Relaxed structures from a DFT study of Fe on Al's site in Al2O3 (R-3c)

They can include metastable forms and reference structures, such as a clean host or a free molecule. Learned potentials proposed many of the starting structures, and made any amorphous part.

A periodic cell (Al31FeO48, net moment 5 μB), relaxed in HSE06:
80
Lattice="-4.7595 -8.2436 0 -9.5189 0 0 -4.7595 -2.7479 -8.6638" pbc="T T T"
Al -14.276 -8.245 -8.42
Al -9.52 -8.22 -8.439
Al -11.873 -4.132 -8.439
Al -7.156 -4.139 -8.439
O -13.369 -9.612 -7.58
O -8.549 -9.546 -7.602
O -11.163 -8.363 -7.579
O -15.913 -8.346 -7.581
O -13.546 -6.775 -7.58
O -8.784 -6.749 -7.586
O -10.968 -5.505 -7.586
O -6.21 -5.491 -7.579
O -13.506 -4.31 -7.602
O -8.797 -4.235 -7.586
O -11.175 -2.636 -7.579
O -6.495 -2.634 -7.603
Fe -4.757 -2.75 -6.818
Al -11.896 -6.873 -6.74
Al -7.135 -6.87 -6.741
Al -9.518 -2.749 -6.74
Al -9.516 -5.497 -6.258
Al -16.641 -9.608 -6.247
Al -11.913 -9.61 -6.247
Al -14.275 -5.516 -6.248
O -14.996 -9.732 -5.41
O -10.282 -9.712 -5.373
O -12.63 -8.127 -5.41
O -7.868 -8.13 -5.414
O -15.203 -6.879 -5.41
O -10.44 -6.869 -5.416
O -12.62 -5.611 -5.413
O -7.866 -5.612 -5.416
O -5.484 -4.055 -5.374
O -10.244 -4.012 -5.416
O -8.062 -2.753 -5.414
O -12.783 -2.727 -5.374
Al -14.277 -8.245 -4.569
Al -9.519 -8.238 -4.568
Al -11.89 -4.125 -4.568
Al -7.142 -4.128 -4.568
Al -11.896 -6.87 -4.089
Al -7.137 -6.872 -4.089
Al -9.515 -2.75 -4.089
Al -4.757 -2.749 -4.106
O -8.79 -6.981 -3.252
O -11.165 -5.383 -3.252
O -8.594 -4.126 -3.252
O -10.979 -8.237 -3.237
O -6.214 -8.246 -3.247
O -13.548 -6.982 -3.247
O -6.413 -5.393 -3.237
O -3.829 -4.121 -3.247
O -11.157 -2.86 -3.237
O -6.408 -2.867 -3.247
O -8.788 -1.261 -3.248
O -4.034 -1.258 -3.247
Al -9.517 -5.498 -2.41
Al -4.753 -5.495 -2.415
Al -7.137 -1.381 -2.415
Al -2.381 -1.373 -2.415
Al -14.276 -8.245 -1.923
Al -9.521 -8.246 -1.93
Al -11.895 -4.118 -1.93
Al -7.134 -4.126 -1.93
O -12.627 -8.357 -1.072
O -7.873 -8.359 -1.097
O -10.243 -6.758 -1.086
O -5.486 -6.763 -1.072
O -12.815 -5.49 -1.098
O -8.062 -5.495 -1.086
O -10.245 -4.24 -1.086
O -5.484 -4.236 -1.084
O -7.862 -2.644 -1.098
O -3.108 -2.637 -1.084
O -10.437 -1.373 -1.072
O -5.68 -1.377 -1.084
Al -11.886 -6.856 -0.25
Al -7.155 -6.87 -0.251
Al -9.509 -2.765 -0.251
Al -4.758 -2.75 -0.243

A periodic cell (Al31FeO48, charge -2, net moment 3 μB), relaxed in HSE06 with forces of up to 0.11 eV/Å left:
80
Lattice="-4.7595 -8.2436 0 -9.5189 0 0 -4.7595 -2.7479 -8.6638" pbc="T T T"
Al -14.276 -8.246 -8.42
Al -9.516 -8.24 -8.412
Al -11.894 -4.125 -8.413
Al -7.14 -4.124 -8.411
O -13.413 -9.59 -7.582
O -8.455 -9.425 -7.634
O -15.872 -8.319 -7.581
O -11.167 -8.349 -7.579
O -13.542 -6.827 -7.583
O -8.778 -6.735 -7.584
O -10.959 -5.516 -7.584
O -6.22 -5.5 -7.58
O -13.449 -4.454 -7.634
O -8.812 -4.236 -7.583
O -11.163 -2.64 -7.58
O -6.642 -2.613 -7.633
Fe -4.755 -2.75 -6.964
Al -11.917 -6.879 -6.741
Al -7.118 -6.884 -6.741
Al -9.515 -2.726 -6.741
Al -16.723 -9.652 -6.263
Al -11.834 -9.66 -6.262
Al -9.517 -5.498 -6.263
Al -14.273 -5.423 -6.263
O -15.014 -9.732 -5.41
O -12.62 -8.142 -5.41
O -7.86 -8.122 -5.403
O -15.195 -6.864 -5.409
O -10.438 -6.864 -5.41
O -12.619 -5.62 -5.403
O -7.872 -5.613 -5.41
O -10.24 -4.016 -5.411
O -8.073 -2.751 -5.402
O -10.305 -9.659 -5.299
O -5.517 -4.101 -5.298
O -12.728 -2.734 -5.299
Al -14.275 -8.246 -4.592
Al -9.517 -8.237 -4.561
Al -11.89 -4.126 -4.562
Al -7.143 -4.128 -4.562
Al -4.76 -2.749 -4.212
Al -11.901 -6.873 -4.097
Al -7.133 -6.872 -4.096
Al -9.518 -2.744 -4.097
O -8.795 -6.973 -3.257
O -11.157 -5.383 -3.258
O -8.598 -4.133 -3.259
O -10.992 -8.216 -3.204
O -6.211 -8.246 -3.249
O -13.551 -6.983 -3.248
O -6.424 -5.414 -3.204
O -3.824 -4.115 -3.242
O -11.135 -2.859 -3.204
O -6.407 -2.873 -3.241
O -8.788 -1.259 -3.249
O -4.04 -1.257 -3.241
Al -9.516 -5.496 -2.403
Al -4.742 -5.486 -2.41
Al -7.134 -1.393 -2.41
Al -2.394 -1.368 -2.409
Al -9.532 -8.252 -1.936
Al -14.277 -8.246 -1.913
Al -11.894 -4.107 -1.936
Al -7.124 -4.135 -1.936
O -12.628 -8.36 -1.072
O -7.891 -8.355 -1.132
O -10.251 -6.756 -1.093
O -5.482 -6.762 -1.072
O -12.804 -5.477 -1.133
O -8.06 -5.506 -1.093
O -10.239 -4.233 -1.094
O -5.479 -4.238 -1.076
O -7.854 -2.662 -1.135
O -3.107 -2.631 -1.078
O -10.439 -1.372 -1.071
O -5.685 -1.381 -1.076
Al -7.167 -6.889 -0.231
Al -11.896 -6.836 -0.233
Al -9.484 -2.769 -0.233
Al -4.756 -2.749 -0.233

A periodic cell (Al31FeO48, charge -3, net moment 2 μB), relaxed in HSE06 with forces of up to 0.22 eV/Å left:
80
Lattice="-4.7595 -8.2436 0 -9.5189 0 0 -4.7595 -2.7479 -8.6638" pbc="T T T"
Al -14.279 -8.244 -8.437
Al -9.521 -8.206 -8.417
Al -11.86 -4.137 -8.418
Al -7.165 -4.142 -8.416
O -13.429 -9.582 -7.599
O -8.438 -9.384 -7.607
O -15.863 -8.311 -7.598
O -11.173 -8.348 -7.58
O -13.54 -6.841 -7.597
O -8.768 -6.725 -7.597
O -10.953 -5.528 -7.597
O -6.219 -5.504 -7.581
O -13.414 -4.494 -7.6
O -8.825 -4.235 -7.597
O -11.159 -2.636 -7.58
O -6.701 -2.614 -7.598
Fe -4.766 -2.755 -7.187
Al -11.92 -6.884 -6.734
Al -7.11 -6.886 -6.732
Al -9.516 -2.719 -6.734
Al -9.517 -5.497 -6.28
Al -16.704 -9.643 -6.235
Al -11.855 -9.646 -6.228
Al -14.274 -5.448 -6.234
O -15.014 -9.737 -5.424
O -12.618 -8.138 -5.422
O -7.887 -8.108 -5.44
O -15.198 -6.865 -5.422
O -10.429 -6.862 -5.424
O -12.592 -5.606 -5.439
O -7.879 -5.607 -5.425
O -10.241 -4.025 -5.426
O -8.074 -2.782 -5.437
O -10.3 -9.665 -5.326
O -5.516 -4.094 -5.327
O -12.735 -2.736 -5.327
Al -9.523 -8.242 -4.572
Al -11.889 -4.12 -4.573
Al -7.136 -4.132 -4.572
Al -14.276 -8.247 -4.411
Al -4.758 -2.749 -4.25
Al -11.904 -6.867 -4.113
Al -7.136 -6.878 -4.113
Al -9.51 -2.742 -4.113
O -6.289 -8.248 -3.345
O -8.8 -6.968 -3.267
O -13.514 -6.916 -3.345
O -11.149 -5.38 -3.267
O -8.599 -4.14 -3.268
O -3.828 -4.116 -3.26
O -6.406 -2.869 -3.257
O -8.746 -1.325 -3.342
O -4.034 -1.26 -3.258
O -10.98 -8.217 -3.228
O -6.429 -5.402 -3.226
O -11.141 -2.872 -3.229
Al -4.733 -5.554 -2.46
Al -7.196 -1.366 -2.459
Al -2.336 -1.327 -2.46
Al -9.515 -5.497 -2.418
Al -9.526 -8.27 -1.959
Al -11.913 -4.102 -1.958
Al -7.111 -4.118 -1.957
O -7.881 -8.355 -1.132
O -12.524 -8.341 -1.098
O -10.235 -6.76 -1.102
O -5.549 -6.678 -1.097
O -12.806 -5.485 -1.135
O -8.064 -5.489 -1.101
O -10.249 -4.245 -1.101
O -5.478 -4.226 -1.087
O -7.862 -2.653 -1.134
O -3.119 -2.637 -1.088
O -10.475 -1.474 -1.104
O -5.672 -1.386 -1.084
Al -14.278 -8.246 -0.779
Al -4.755 -2.751 -0.259
Al -7.215 -6.865 -0.211
Al -11.854 -6.806 -0.214
Al -9.481 -2.819 -0.21

A periodic cell (Al31FeO48, charge -4, net moment 3 μB), relaxed in HSE06 with forces of up to 0.11 eV/Å left:
80
Lattice="-4.7595 -8.2436 0 -9.5189 0 0 -4.7595 -2.7479 -8.6638" pbc="T T T"
Al -9.516 -8.204 -8.45
Al -7.225 -4.14 -8.498
Al -14.261 -8.164 -8.442
Al -12.046 -4.112 -8.269
O -8.48 -9.46 -7.674
O -6.635 -2.633 -7.657
O -13.406 -9.553 -7.615
O -11.165 -8.356 -7.592
O -15.876 -8.282 -7.615
O -13.536 -6.696 -7.583
O -8.77 -6.73 -7.624
O -10.949 -5.574 -7.624
O -6.252 -5.476 -7.625
O -8.844 -4.224 -7.623
O -11.141 -2.572 -7.615
Fe -4.668 -2.991 -7.276
Al -7.116 -6.84 -6.763
Al -9.523 -2.702 -6.764
Al -11.902 -6.921 -6.676
O -12.838 -4.298 -6.68
Al -11.845 -9.674 -6.259
Al -16.689 -9.584 -6.269
Al -9.529 -5.507 -6.313
Al -14.209 -5.474 -6.195
O -7.901 -8.071 -5.492
O -7.883 -5.589 -5.45
O -10.28 -4.032 -5.467
O -8.081 -2.799 -5.472
O -14.994 -9.729 -5.449
O -10.303 -9.68 -5.356
O -12.624 -8.23 -5.426
O -15.203 -6.859 -5.445
O -10.401 -6.885 -5.443
O -12.608 -5.871 -5.254
O -5.52 -4.088 -5.349
O -12.72 -2.491 -5.186
Al -12.053 -4.138 -4.931
Al -9.525 -8.25 -4.595
Al -7.142 -4.126 -4.592
Al -14.272 -8.273 -4.418
Al -4.772 -2.722 -4.248
Al -7.148 -6.874 -4.147
Al -9.557 -2.767 -4.122
Al -11.906 -6.905 -4.001
O -6.326 -8.26 -3.406
O -13.556 -6.988 -3.284
O -8.797 -6.958 -3.286
O -8.6 -4.15 -3.294
O -3.849 -4.147 -3.343
O -6.414 -2.874 -3.273
O -8.758 -1.359 -3.318
O -10.963 -8.243 -3.248
O -11.139 -5.416 -3.229
O -6.433 -5.419 -3.238
O -11.141 -2.868 -3.239
O -4.084 -1.229 -3.243
Al -4.736 -5.572 -2.465
Al -2.389 -1.34 -2.541
Al -9.522 -5.493 -2.427
Al -7.181 -1.374 -2.417
Al -11.911 -4.098 -2.073
Al -9.554 -8.259 -1.951
Al -7.118 -4.123 -1.976
O -12.468 -8.219 -1.223
O -12.812 -5.454 -1.156
O -10.628 -1.417 -1.215
O -7.932 -8.323 -1.134
O -5.511 -6.757 -1.051
O -10.21 -6.723 -1.104
O -8.055 -5.466 -1.097
O -5.49 -4.256 -1.119
O -10.239 -4.204 -1.105
O -7.859 -2.668 -1.139
O -3.186 -2.653 -1.136
O -5.704 -1.379 -1.103
Al -14.196 -8.371 -0.898
Al -11.84 -6.786 -0.262
Al -9.554 -2.676 -0.28
Al -4.816 -2.742 -0.29
Al -7.206 -6.868 -0.236

A periodic cell (Al31FeO48, charge +3, net moment 2 μB), relaxed in HSE06 with forces of up to 0.11 eV/Å left:
80
Lattice="-4.7595 -8.2436 0 -9.5189 0 0 -4.7595 -2.7479 -8.6638" pbc="T T T"
Al -14.273 -8.247 -8.425
Al -9.553 -8.222 -8.446
Al -7.135 -4.17 -8.442
Al -11.86 -4.107 -8.445
O -13.326 -9.632 -7.595
O -15.951 -8.368 -7.598
O -11.178 -8.371 -7.579
O -8.796 -6.767 -7.584
O -13.549 -6.731 -7.597
O -10.974 -5.483 -7.587
O -6.192 -5.499 -7.582
O -8.775 -4.235 -7.593
O -11.174 -2.62 -7.577
O -8.661 -9.663 -7.526
O -13.552 -4.153 -7.523
O -6.334 -2.672 -7.527
Al -11.89 -6.858 -6.753
Al -9.507 -2.76 -6.752
Al -7.148 -6.865 -6.749
Fe -4.759 -2.75 -6.667
Al -16.61 -9.595 -6.261
Al -11.942 -9.586 -6.255
Al -14.281 -5.557 -6.258
Al -9.522 -5.503 -6.262
O -10.257 -9.761 -5.415
O -14.994 -9.735 -5.422
O -12.638 -8.124 -5.419
O -7.866 -8.145 -5.425
O -15.209 -6.887 -5.42
O -10.446 -6.876 -5.421
O -12.634 -5.607 -5.428
O -7.866 -5.607 -5.428
O -10.251 -4.014 -5.414
O -5.453 -4.006 -5.417
O -12.844 -2.721 -5.418
O -8.054 -2.747 -5.43
Al -14.277 -8.242 -4.56
Al -9.493 -8.206 -4.568
Al -11.892 -4.16 -4.573
Al -7.179 -4.117 -4.563
Al -11.898 -6.886 -4.102
Al -7.119 -6.865 -4.095
Al -9.511 -2.744 -4.095
Al -4.759 -2.747 -3.991
O -10.955 -8.256 -3.274
O -8.771 -6.98 -3.255
O -6.401 -5.364 -3.276
O -8.596 -4.109 -3.251
O -11.181 -2.857 -3.286
O -6.204 -8.24 -3.248
O -13.54 -6.981 -3.246
O -11.169 -5.392 -3.244
O -3.827 -4.131 -3.248
O -6.415 -2.854 -3.245
O -8.788 -1.259 -3.244
O -4.01 -1.258 -3.24
Al -9.507 -5.492 -2.419
Al -4.771 -5.507 -2.414
Al -7.143 -1.361 -2.411
Al -2.357 -1.368 -2.409
Al -9.502 -8.254 -1.919
Al -14.271 -8.247 -1.914
Al -11.918 -4.148 -1.913
Al -7.141 -4.104 -1.92
O -7.845 -8.362 -1.066
O -12.62 -8.349 -1.072
O -10.225 -6.765 -1.093
O -5.5 -6.766 -1.076
O -12.839 -5.525 -1.061
O -8.07 -5.476 -1.094
O -10.266 -4.252 -1.103
O -5.491 -4.236 -1.091
O -3.107 -2.651 -1.085
O -7.879 -2.616 -1.062
O -10.437 -1.386 -1.074
O -5.678 -1.372 -1.09
Al -11.857 -6.876 -0.287
Al -7.156 -6.83 -0.285
Al -9.541 -2.787 -0.286
Al -4.767 -2.748 -0.246

A periodic cell (Al31FeO48, charge -1, net moment 4 μB), relaxed in HSE06 with forces of up to 0.24 eV/Å left:
80
Lattice="-4.7595 -8.2436 0 -9.5189 0 0 -4.7595 -2.7479 -8.6638" pbc="T T T"
Al -14.276 -8.246 -8.414
Al -9.507 -8.228 -8.428
Al -11.882 -4.133 -8.428
Al -7.149 -4.126 -8.427
O -13.384 -9.603 -7.573
O -8.501 -9.494 -7.635
O -11.159 -8.355 -7.579
O -15.892 -8.332 -7.575
O -13.544 -6.801 -7.575
O -8.775 -6.74 -7.588
O -10.96 -5.512 -7.587
O -6.214 -5.489 -7.577
O -13.47 -4.382 -7.618
O -8.8 -4.231 -7.585
O -11.17 -2.641 -7.579
O -6.552 -2.616 -7.624
Fe -4.778 -2.76 -6.848
Al -11.898 -6.877 -6.74
Al -7.126 -6.872 -6.738
Al -9.523 -2.74 -6.738
Al -16.681 -9.623 -6.263
Al -11.885 -9.629 -6.252
Al -14.272 -5.483 -6.257
Al -9.515 -5.496 -6.263
O -15.009 -9.732 -5.412
O -12.628 -8.135 -5.411
O -7.867 -8.127 -5.411
O -15.199 -6.875 -5.411
O -10.438 -6.865 -5.415
O -12.617 -5.619 -5.409
O -7.87 -5.611 -5.414
O -10.245 -4.016 -5.416
O -8.069 -2.753 -5.41
O -12.774 -2.733 -5.356
O -10.3 -9.684 -5.335
O -5.495 -4.093 -5.331
Al -14.279 -8.247 -4.579
Al -9.525 -8.242 -4.566
Al -11.896 -4.118 -4.571
Al -7.135 -4.132 -4.565
Al -11.897 -6.869 -4.095
Al -7.139 -6.874 -4.095
Al -9.516 -2.75 -4.097
Al -4.766 -2.748 -4.146
O -6.215 -8.248 -3.25
O -13.55 -6.981 -3.252
O -8.793 -6.978 -3.253
O -11.162 -5.378 -3.259
O -8.595 -4.131 -3.257
O -8.788 -1.262 -3.253
O -10.987 -8.225 -3.221
O -6.42 -5.406 -3.218
O -3.828 -4.111 -3.246
O -11.148 -2.857 -3.226
O -6.408 -2.871 -3.24
O -4.04 -1.259 -3.243
Al -9.518 -5.497 -2.406
Al -4.747 -5.489 -2.412
Al -7.137 -1.386 -2.41
Al -2.387 -1.37 -2.41
Al -14.274 -8.244 -1.925
Al -9.528 -8.245 -1.933
Al -11.891 -4.11 -1.935
Al -7.129 -4.133 -1.932
O -12.63 -8.364 -1.078
O -7.882 -8.355 -1.111
O -10.25 -6.754 -1.085
O -5.477 -6.764 -1.075
O -12.806 -5.479 -1.119
O -8.063 -5.501 -1.083
O -10.239 -4.235 -1.084
O -5.479 -4.236 -1.081
O -7.856 -2.657 -1.114
O -3.107 -2.633 -1.082
O -10.436 -1.366 -1.071
O -5.68 -1.379 -1.079
Al -11.9 -6.851 -0.241
Al -7.152 -6.877 -0.24
Al -9.494 -2.759 -0.235
Al -4.754 -2.749 -0.238

A periodic cell (Al31FeO48, charge +3), relaxed in DD-RSH-CAM with forces of up to 0.14 eV/Å left:
80
Lattice="-4.7595 -8.2436 0 -9.5189 0 0 -4.7595 -2.7479 -8.6638" pbc="T T T"
Al -9.519 -8.251 -8.419
Al -14.277 -8.243 -8.417
Al -11.878 -4.106 -8.428
Al -7.124 -4.148 -8.433
O -13.332 -9.617 -7.584
O -15.935 -8.36 -7.59
O -11.172 -8.347 -7.595
O -8.788 -6.753 -7.574
O -13.548 -6.728 -7.582
O -10.963 -5.481 -7.582
O -6.189 -5.491 -7.579
O -8.775 -4.227 -7.594
O -11.163 -2.624 -7.574
O -8.612 -9.628 -7.543
O -13.553 -4.149 -7.521
O -6.374 -2.641 -7.546
Al -11.893 -6.856 -6.735
Al -7.136 -6.868 -6.731
Al -9.516 -2.753 -6.733
Fe -4.739 -2.752 -6.655
Al -16.636 -9.606 -6.257
Al -11.93 -9.612 -6.253
Al -14.279 -5.531 -6.248
Al -9.518 -5.508 -6.237
O -10.238 -9.763 -5.448
O -15.001 -9.738 -5.418
O -12.625 -8.135 -5.412
O -7.862 -8.134 -5.416
O -15.208 -6.879 -5.414
O -10.444 -6.882 -5.416
O -12.627 -5.612 -5.42
O -7.861 -5.609 -5.418
O -10.245 -4.018 -5.411
O -5.471 -4.008 -5.409
O -8.064 -2.753 -5.42
O -12.839 -2.74 -5.417
Al -14.281 -8.246 -4.572
Al -9.496 -8.224 -4.568
Al -11.887 -4.145 -4.568
Al -7.168 -4.116 -4.574
Al -11.89 -6.885 -4.09
Al -7.123 -6.87 -4.086
Al -9.516 -2.746 -4.086
Al -4.749 -2.756 -4.017
O -10.956 -8.259 -3.267
O -8.78 -6.986 -3.252
O -11.173 -2.862 -3.261
O -6.201 -8.239 -3.243
O -13.547 -6.983 -3.247
O -11.171 -5.391 -3.244
O -6.4 -5.379 -3.243
O -8.585 -4.116 -3.246
O -3.821 -4.123 -3.242
O -6.41 -2.863 -3.245
O -8.786 -1.26 -3.238
O -4.022 -1.26 -3.243
Al -9.516 -5.499 -2.418
Al -4.747 -5.491 -2.427
Al -7.137 -1.367 -2.412
Al -2.365 -1.372 -2.425
Al -14.275 -8.258 -1.927
Al -9.516 -8.255 -1.925
Al -11.9 -4.136 -1.925
Al -7.151 -4.121 -1.924
O -12.624 -8.357 -1.081
O -7.86 -8.367 -1.081
O -10.241 -6.768 -1.085
O -12.845 -5.516 -1.069
O -8.078 -5.492 -1.083
O -10.258 -4.255 -1.09
O -5.496 -4.245 -1.094
O -3.11 -2.653 -1.069
O -7.88 -2.624 -1.052
O -10.448 -1.389 -1.075
O -5.691 -1.379 -1.083
O -5.499 -6.779 -1.05
Al -11.877 -6.874 -0.256
Al -7.167 -6.849 -0.256
Al -9.545 -2.781 -0.269
Al -4.769 -2.743 -0.233

A periodic cell (Al31FeO48, charge +3, net moment 2 μB), relaxed in DD-RSH-CAM with forces of up to 0.19 eV/Å left:
80
Lattice="-4.7595 -8.2436 0 -9.5189 0 0 -4.7595 -2.7479 -8.6638" pbc="T T T"
Al -14.256 -8.239 -8.429
Al -9.44 -8.247 -8.405
Al -11.877 -4.117 -8.417
Al -7.136 -4.119 -8.444
O -13.341 -9.603 -7.58
O -8.501 -9.548 -7.596
O -15.898 -8.311 -7.603
O -11.11 -8.341 -7.631
O -13.514 -6.763 -7.596
O -8.778 -6.733 -7.599
O -10.95 -5.495 -7.586
O -6.175 -5.462 -7.562
O -8.766 -4.221 -7.564
O -11.161 -2.612 -7.568
O -6.472 -2.627 -7.594
O -13.492 -4.256 -7.494
Fe -4.761 -2.667 -6.872
Al -11.851 -6.894 -6.753
Al -7.128 -6.83 -6.746
Al -9.503 -2.753 -6.742
Al -16.529 -9.507 -6.332
Al -14.209 -5.617 -6.311
Al -11.938 -9.632 -6.243
Al -9.515 -5.514 -6.235
O -10.249 -9.818 -5.375
O -14.978 -9.733 -5.418
O -12.606 -8.144 -5.428
O -7.851 -8.149 -5.427
O -15.189 -6.879 -5.417
O -10.433 -6.897 -5.421
O -12.614 -5.621 -5.399
O -7.87 -5.632 -5.413
O -10.228 -4.03 -5.404
O -8.058 -2.771 -5.406
O -5.498 -4.135 -5.264
O -12.681 -2.752 -5.335
Al -14.263 -8.255 -4.573
Al -9.497 -8.25 -4.571
Al -11.81 -4.231 -4.518
Al -7.28 -4.164 -4.525
Al -11.878 -6.926 -4.106
Al -7.139 -6.901 -4.094
Al -9.548 -2.729 -4.092
Al -4.858 -2.715 -3.927
O -10.96 -8.273 -3.251
O -13.527 -7.038 -3.274
O -8.793 -6.997 -3.256
O -6.413 -5.371 -3.258
O -11.219 -2.877 -3.268
O -4.019 -1.279 -3.264
O -6.207 -8.248 -3.246
O -11.205 -5.411 -3.233
O -8.647 -4.133 -3.245
O -3.939 -4.126 -3.198
O -6.48 -2.872 -3.199
O -8.805 -1.273 -3.24
Al -4.744 -5.623 -2.488
Al -9.555 -5.527 -2.405
Al -2.379 -1.361 -2.404
Al -7.166 -1.347 -2.383
Al -7.274 -4.083 -1.957
Al -14.288 -8.27 -1.929
Al -9.515 -8.235 -1.922
Al -11.92 -4.11 -1.891
O -12.638 -8.352 -1.066
O -7.865 -8.356 -1.096
O -10.241 -6.75 -1.095
O -5.473 -6.727 -1.099
O -12.865 -5.476 -1.101
O -8.066 -5.48 -1.095
O -10.26 -4.236 -1.091
O -7.895 -2.613 -1.062
O -3.12 -2.623 -1.075
O -10.445 -1.374 -1.066
O -5.683 -1.351 -1.07
O -5.584 -4.094 -1.037
Al -11.869 -6.863 -0.294
Al -7.146 -6.852 -0.27
Al -9.538 -2.767 -0.268
Al -4.718 -2.623 -0.159

A periodic cell (Al31FeO48, charge +2, net moment 3 μB), relaxed in DD-RSH-CAM with forces of up to 0.10 eV/Å left:
80
Lattice="-4.7595 -8.2436 0 -9.5189 0 0 -4.7595 -2.7479 -8.6638" pbc="T T T"
Al -7.167 -4.137 -8.45
Al -14.271 -8.238 -8.437
Al -9.546 -8.218 -8.446
Al -11.847 -4.109 -8.447
O -13.374 -9.606 -7.588
O -11.175 -8.368 -7.576
O -15.935 -8.331 -7.607
O -8.792 -6.755 -7.59
O -13.543 -6.722 -7.589
O -10.971 -5.489 -7.585
O -6.186 -5.468 -7.58
O -8.797 -4.241 -7.591
O -11.173 -2.609 -7.576
O -6.494 -2.631 -7.612
O -8.589 -9.613 -7.548
O -13.496 -4.192 -7.501
Al -7.143 -6.832 -6.751
Fe -4.833 -2.72 -6.763
Al -11.877 -6.864 -6.744
Al -9.51 -2.764 -6.746
Al -11.966 -9.592 -6.275
Al -16.549 -9.521 -6.32
Al -14.256 -5.552 -6.255
Al -9.516 -5.5 -6.266
O -10.253 -9.766 -5.411
O -14.983 -9.726 -5.422
O -12.631 -8.123 -5.415
O -7.853 -8.14 -5.433
O -15.201 -6.873 -5.419
O -10.438 -6.881 -5.422
O -12.615 -5.609 -5.409
O -7.856 -5.61 -5.428
O -10.231 -4.022 -5.41
O -5.418 -3.992 -5.4
O -8.057 -2.751 -5.42
O -12.671 -2.709 -5.3
Al -14.276 -8.242 -4.558
Al -9.491 -8.223 -4.576
Al -11.812 -4.233 -4.501
Al -7.202 -4.131 -4.546
Al -11.9 -6.911 -4.091
Al -7.127 -6.874 -4.096
Al -9.519 -2.738 -4.097
Al -4.808 -2.771 -3.959
O -10.961 -8.273 -3.267
O -6.212 -8.247 -3.253
O -8.781 -6.996 -3.261
O -6.408 -5.367 -3.274
O -11.184 -2.87 -3.273
O -4.02 -1.286 -3.28
O -13.548 -6.993 -3.244
O -11.17 -5.418 -3.234
O -8.606 -4.121 -3.247
O -3.833 -4.139 -3.242
O -6.443 -2.869 -3.235
O -8.796 -1.261 -3.248
Al -9.51 -5.51 -2.415
Al -4.768 -5.516 -2.41
Al -7.16 -1.367 -2.407
Al -2.373 -1.372 -2.412
Al -14.285 -8.244 -1.927
Al -9.518 -8.249 -1.932
Al -11.916 -4.135 -1.898
Al -7.151 -4.116 -1.906
O -12.626 -8.359 -1.075
O -7.873 -8.371 -1.105
O -10.236 -6.762 -1.098
O -5.494 -6.76 -1.077
O -12.836 -5.51 -1.071
O -8.07 -5.492 -1.088
O -10.258 -4.249 -1.094
O -5.493 -4.236 -1.089
O -7.881 -2.619 -1.063
O -3.108 -2.642 -1.09
O -10.44 -1.377 -1.077
O -5.684 -1.378 -1.093
Al -11.873 -6.874 -0.299
Al -7.161 -6.872 -0.268
Al -9.547 -2.779 -0.289
Al -4.759 -2.752 -0.242

A periodic cell (Al31FeO48, net moment 5 μB), relaxed in DD-RSH-CAM:
80
Lattice="-4.7595 -8.2436 0 -9.5189 0 0 -4.7595 -2.7479 -8.6638" pbc="T T T"
Al -14.276 -8.245 -8.422
Al -9.52 -8.223 -8.44
Al -11.875 -4.131 -8.441
Al -7.154 -4.137 -8.44
O -13.37 -9.611 -7.579
O -8.546 -9.545 -7.61
O -11.167 -8.36 -7.578
O -15.912 -8.345 -7.579
O -13.546 -6.776 -7.579
O -8.787 -6.748 -7.586
O -10.966 -5.503 -7.587
O -6.21 -5.495 -7.579
O -13.507 -4.313 -7.609
O -8.796 -4.238 -7.586
O -11.172 -2.633 -7.578
O -6.497 -2.631 -7.61
Fe -4.757 -2.75 -6.791
Al -11.893 -6.87 -6.739
Al -7.139 -6.869 -6.739
Al -9.517 -2.752 -6.739
Al -16.637 -9.606 -6.252
Al -11.918 -9.609 -6.252
Al -14.274 -5.521 -6.252
Al -9.517 -5.497 -6.26
O -14.995 -9.733 -5.411
O -10.277 -9.714 -5.378
O -12.63 -8.126 -5.412
O -7.864 -8.13 -5.413
O -15.204 -6.879 -5.411
O -10.441 -6.87 -5.414
O -12.622 -5.615 -5.413
O -7.865 -5.613 -5.415
O -10.243 -4.011 -5.415
O -5.485 -4.049 -5.378
O -12.788 -2.731 -5.378
O -8.064 -2.75 -5.412
Al -14.276 -8.245 -4.567
Al -9.518 -8.238 -4.567
Al -11.889 -4.126 -4.567
Al -7.142 -4.128 -4.567
Al -11.897 -6.869 -4.091
Al -7.139 -6.872 -4.091
Al -9.515 -2.75 -4.091
Al -4.757 -2.749 -4.091
O -8.792 -6.981 -3.251
O -11.165 -5.38 -3.252
O -8.592 -4.127 -3.252
O -10.977 -8.239 -3.239
O -6.211 -8.245 -3.249
O -13.549 -6.984 -3.248
O -6.412 -5.39 -3.239
O -3.825 -4.12 -3.247
O -11.16 -2.86 -3.238
O -6.41 -2.869 -3.246
O -8.789 -1.259 -3.249
O -4.035 -1.256 -3.247
Al -9.516 -5.497 -2.406
Al -4.75 -5.495 -2.413
Al -7.139 -1.381 -2.413
Al -2.381 -1.37 -2.413
Al -14.276 -8.245 -1.925
Al -9.523 -8.245 -1.93
Al -11.893 -4.118 -1.93
Al -7.134 -4.129 -1.93
O -12.626 -8.36 -1.077
O -7.876 -8.361 -1.098
O -10.246 -6.756 -1.085
O -5.484 -6.761 -1.077
O -12.817 -5.487 -1.098
O -8.063 -5.501 -1.084
O -10.241 -4.238 -1.084
O -5.481 -4.238 -1.084
O -7.858 -2.646 -1.099
O -3.107 -2.634 -1.085
O -10.44 -1.374 -1.077
O -5.683 -1.379 -1.084
Al -11.892 -6.857 -0.246
Al -7.151 -6.875 -0.246
Al -9.506 -2.76 -0.246
Al -4.757 -2.749 -0.239
